Simulation summary

DFT-PBEsol predicts that a Ni2Pt2Fe(11-20) slab [R3m, no. 160] (5.3 Å film) has a work function Φ of 4.92 eV.
DFT-HSE06 predicts that Ga substituting for Pt (site 2 of 3) in Pt3Al [P4/mbm] (1 in 24) has a near-Fermi-level density of states (DOS, window half-width ≈ 0.4 eV) of 0.339 states/eV per atom.
PET-OMAD-S (machine-learned potential) gives a CuIrMg3(100) slab [Cmcm, no. 63] (6.7 Å film) (remark: doubtful: the cell's symmetry or starting geometry may have kept it from a lower structure) a specific surface energy of 1.18 J/m^2.
DFT-r2SCAN gives a ZnTiZr4(110) slab [P4/mmm, no. 123] (6.5 Å film) a work function Φ of 3.91 eV.
DFT-PBEsol gives ordered AgSn1.5Si0.5As3 [P1, no. 1] a mass density of 5.612 g/cm3, an average distance from each atom to its closest neighbor of 2.483 Å, a cell parameter a of 7.224 Å, a unit-cell edge length b of 7.241 Å, a lattice constant c of 7.268 Å and a mean interatomic distance between tin and its 4 nearest neighbouring atoms of 2.647 Å.
DFT-r2SCAN predicts that Sn2ZnSr [P21/m, no. 11] has an atomic volume of 27.3 Å^3/atom.
PET-OMat-S (machine-learned potential) predicts that a Ni2Mn3(110) slab [P4/mmm, no. 123] (7.8 Å film) has a specific surface energy of 1.89 J/m^2.
HLE17 predicts that Tl2ZrCl4Br2 [C2/m] has a theoretical minimum direct band gap of 3.327 eV.
DFT-HSE06 predicts that P substituting for O (site 4 of 4) in NaI3O8 [P-4, no. 81] (6.25% P) has a theoretical widest DOS gap near the Fermi level EF of 1.539 eV, a theoretical energy of the lowest unoccupied state relative to the highest occupied state of 1.539 eV, a M_tot per cell of 1 μB and a largest local magnetic moment (spin contribution) of 0.535 μB.
DFT-HSE06 gives a ZnMoNb2(110) slab [P4/mmm, no. 123] (11.5 Å film) (remark: doubtful: it includes the strain energy of another functional's geometry) a specific surface energy of 2.42 J/m^2.
r2SCAN+SOC gives a neutral missing Pd atom (next to 8 Pd and 4 Y) in Pd6YCa [P4/mmm, no. 123] (32-atom cell) a near-Fermi-level density of states (DOS, window half-width ≈ 0.4 eV) of 0.603 states/eV per atom.
DFT-r2SCAN predicts that PtSc6Se2 [P-62m, no. 189] has an atomic volume of 20.2 Å^3/atom.
N12 gives a neutral H interstitial in Hf3S4Te2 [P-3m1] (36-atom cell) a near-Fermi-level density of states (DOS, window half-width ≈ 0.4 eV) of 0.264 states/eV per atom.
DFT-r2SCAN predicts that a neutral missing Ni atom in Au2NiFe [P4mm, no. 99] (32-atom cell) has a near-Fermi-level density of states (DOS, window half-width ≈ 0.4 eV) of 0.630 states/eV per atom, an electron spin polarization in an energy window around EF of -58.72 %, a M_tot per cell of 29.52 μB and a largest local magnetic moment (spin contribution) of 3.150 μB.
When RhNaK2F6 (Fm-3m) is measured, the volume is 14.62 Å³/atom (diffraction). DFT-HSE06 gives RhNaK2F6 [Fm-3m, no. 225] an atomic volume of 14.8 Å^3/atom.
DFT-PBEsol gives a neutral Rb interstitial in RbMg4Sb3 [P4/mmm] (32-atom cell, from the pure elements) a defect formation enthalpy ΔHf of 1.05 eV.
Measurements on undoped AlY4SiNO8 (P21/c) find a band gap of 4.56 eV (powder, 295 K, diffuse reflectance). revPBE0 gives S substituting for N in AlY4SiNO8 [P21/c, no. 14] (1 in 4) a theoretical widest DOS gap near the Fermi level EF of 3.123 eV, a theoretical energy of the lowest unoccupied state relative to the highest occupied state of 2.456 eV, a M_tot per cell of 1 μB and a largest local magnetic moment (spin contribution) of 0.104 μB.
DFT-PBEsol predicts that a film with its surfaces parallel to the (110) planes of MnMoV2 (about 8 Å thick) has a near-Fermi-level density of states (DOS, window half-width ≈ 0.2 eV) of 1.070 states/eV per atom.
HSEsol gives a CuTaTi(100) slab [P4/nmm, no. 129] (8.0 Å film) a near-Fermi-level density of states (DOS, window half-width ≈ 0.2 eV) of 0.658 states/eV per atom.
DFT-PBEsol predicts that a CrNa2O4(100) slab [I-42m, no. 121] (5.5 Å film) has a valence band maximum below the vacuum level of 6.36 eV.
HSE06+D3(BJ) gives ordered In0.5Ga0.5Se0.125Te0.875 [Pm, no. 6] a theoretical widest DOS gap near the Fermi level EF of 0.947 eV and a theoretical energy of the lowest unoccupied state relative to the highest occupied state of 0.947 eV.
DFT-r2SCAN gives a neutral C interstitial in NiYP [P63/mmc, no. 194] (36-atom cell) a maximum change in position of a host atom of 0.143 Å.
MACE-MPA-0 (machine-learned potential) gives Cu2PbBaTe4 [Imma, no. 74] a heat of formation of -0.56 eV/atom.
SevenNet-0 (machine-learned potential) gives BiNd2Sb3O8I2 [I4mm, no. 107] an atomic volume of 18.7 Å^3/atom.